Computed values

Ca2MnTeO6 [Fm-3m]
functional: DFT (PBEsol)
remark: not the ground state
total magnetic moment per atom: 0.49 μB/atom

MnCo3 [R-3m]
functional: optB86b-vdW
total magnetic moment per atom: 1.65 μB/atom
measured: Co0.75Mn0.25 (alloy, Fm-3m): saturation moment per atom = 0.5 μB (magnetisation)